Simulation summary

Within r²SCAN, Sn substituting for Bi in CaMg2Bi2 (P-3m1) (1 in 12) is found to have a cell parameter a of 4.742 Å, a c-axis length of 7.686 Å, a ⟨d⟩ from the doped site to its 7 NNs of 3.018 Å and a relative change in mean atomic volume of -0.431 %.

orthorhombic PdS2 (Pbca) was studied in r²SCAN, where its calculated band gap equals 0.00 eV. In experiments on PdS2 (Pbca), the band gap is 0.7 eV.

Within GGA-PBE, TiTaNbC3 (I4mm) is found to have a mean density of states in a window of roughly ±0.4 eV centred on EF of 0.315 states/eV per atom.

Within GGA-PBEsol, TaNbCN (11-20) (P3m1) (7.5 Å thick) is found to have a surface energy σ of 3.39 J m-2.

A neutral missing niobium atom in ordered Ta0.6Nb0.4C (C2/m) (30-atom simulation cell) was studied in GGA-PBE, where its mean density of states in a window of roughly ±0.4 eV centred on EF equals 0.269 states/eV per atom.

A cadmium substitutional on indium in a sheet of indium(II) telluride (InTe) (substitution level 1/18) was studied in GGA-PBE (remark: doubtful), where its work function φ equals 4.94 eV.

fcc elemental tin (111) (10.9 Å thick) was studied in LDA, where its mean density of states in a window of roughly ±0.2 eV centred on EF equals 0.532 states/eV per atom.

Within GGA-PBEsol, the (10-10) surface of TiNbAlC (P-3m1) (8.0 Å film) is found to have an avg. NN distance rNN of 2.254 Å, a film thickness (nucleus to nucleus) of 6.867 Å and a minimum interatomic distance of 2.035 Å.

Within SCAN, a 2D sheet of ordered Hf0.75Ti0.25S2 is found to have an ionisation energy of 6.59 eV.

Ta2MoCo9 (R3m) was studied in GGA-PBE (remark: doubtful: it includes the strain energy of another functional's geometry), where its formation enthalpy equals -0.14 eV/atom.

CaBe2AsP (C2/m) was studied in PET-OMat-S (machine-learned potential), where its volume equals 17.0 Å3/atom.

Within WC, Ni2AuBi (110) (Fm-3m) (8.9 Å thick) (remark: doubtful: it includes the strain energy of another functional's geometry) is found to have a surface energy σ of 0.76 J m-2.

Within r²SCAN, SrCaPCl (110) (P4/mmm) (15.2 Å thick) is found to have an ionisation energy of 3.41 eV.

A neutral P-on-Sb antisite in InAlPSb (P-4m2) (32-atom cell, from the pure elements) was studied in MACE-MPA-0 (machine-learned potential), where its formation energy E_f equals -0.58 eV.

A neutral As vacancy in In2NAs (R3m) (52-atom cell, from the pure elements) was studied in SevenNet-l3i5 (machine-learned potential), where its formation energy E_f equals 0.12 eV.

Within HSEsol, titanium orthosilicate (TiSiO4) (Cmmm) is found to have a calculated width of the largest electronic gap close to EF of 2.618 eV and a calculated HOMO-LUMO gap of 2.618 eV.

CoNiAl2 (P21) was studied in WC, where its formation enthalpy equals -0.52 eV/atom.

Within r²SCAN, Pd2InAs (100) (Pmn21) (5.3 Å thick) is found to have a work function φ of 4.48 eV.

Within GGA-PBE, ordered W0.5Mo0.5 (100) (Cmmm) (9.4 Å thick) is found to have a work function φ of 4.04 eV.

A neutral missing oxygen atom (next to 1 Ga and 3 In) in ordered InGa0.5Al0.5O3 (P-6m2) (30 atoms per supercell, pure elements as reference) was studied in GGA-PBEsol, where its formation energy E_f equals 4.48 eV.

A tellurium substitutional on arsenic in ordered AlSb0.5As0.5 (P-4m2) (substitution level 1/8) was studied in LDA (remark: doubtful), where its total spin magnetic moment of the cell equals 0.000 Bohr magnetons and its highest spin moment of any atom equals 0.000 Bohr magnetons.

zinc(II) selenide (ZnSe) was studied in GGA-PBEsol (remark: doubtful), where its static k value equals 10.3. Experiment gives it a static permittivity of 9.2 (zincblende).

Within AM05, a neutral native hafnium interstitial in ordered Hf0.5Zr0.5O2 (P-4m2) (24 atoms per supercell, pure elements as reference) (remark: doubtful: it includes the strain energy of another functional's geometry) is found to have a formation energy E_f of 3.11 eV.

Al substituting for Ge (site 3 of 4) in Ge4Si3C3 (Cm) (1 in 12) was studied in GGA-PBEsol, where its energy of substitution equals -1.01 eV.

Within optB88-vdW, an oxygen substitutional on nitrogen in NbMoCN (R3m) (x_O = 25%) is found to have a mean density of states in a window of roughly ±0.4 eV centred on EF of 0.403 states/eV per atom.

Within PET-OMat-S (machine-learned potential), SiGe5C6 (P31m) is found to have a bulk modulus K of 167 GPa.

2H-PbI2 (P-3m1) was studied in HSE06@PBE, where its calculated band gap equals 2.80 eV. Measurements on PbI2 (P-3m1) find a band gap of 2.4 eV.

Within GGA-PBEsol, the (100) surface of YAgSb2 (P4/nmm) (4.3 Å film) is found to have a surface energy σ of 0.91 J m-2.

Within PBE+D3(BJ), ordered HfSnS1.5Te1.5Se (Pm) is found to have a formation enthalpy of -0.73 eV/atom.

Within PET-OMat-S (machine-learned potential), CaPd2As2 (I4/mmm) is found to have a formation enthalpy of -0.73 eV/atom.

Within GGA-PBEsol, a tin substitutional on aluminum (next to 4 Co and 4 Ni) in IrCo2Ni2Al5 (R3m) (x_Sn = 20%) is found to have a mean density of states in a window of roughly ±0.4 eV centred on EF of 0.566 states/eV per atom, a spin polarization near the Fermi level of -3.44 %, a total spin magnetic moment of the cell of 0.170 Bohr magnetons and a highest spin moment of any atom of 0.128 Bohr magnetons.

Within GGA-PBE, a zirconium substitutional on titanium in Ti2CGe MAX phase (substitution level 1/16) is found to have a cell parameter a of 3.106 Å, a c-axis length of 13.06 Å, a ⟨d⟩ from the doped site to its 3 NNs of 2.245 Å and a relative change in mean atomic volume of 1.583 %.